Simulation summary

NbAs (space group I41md) by PET-OMAD-S (machine-learned potential) -> volume 17.2 Å³ per atom [experiment: volume 17.39 Å³/atom (diffraction)]
RuPd (space group P4/mmm, No. 123) by PBEsol -> volume 13.9 Å³ per atom
wurtzite AlAs (space group P6_3mc, No. 186) by PET-OMat-S (machine-learned potential) -> volume 23.6 Å³ per atom [experiment: AlAs (F-43m): volume 22.67 Å³/atom (diffraction)]
In2GaAsSb2 (space group I-4m2) by PBEsol -> volume 30.4 Å³ per atom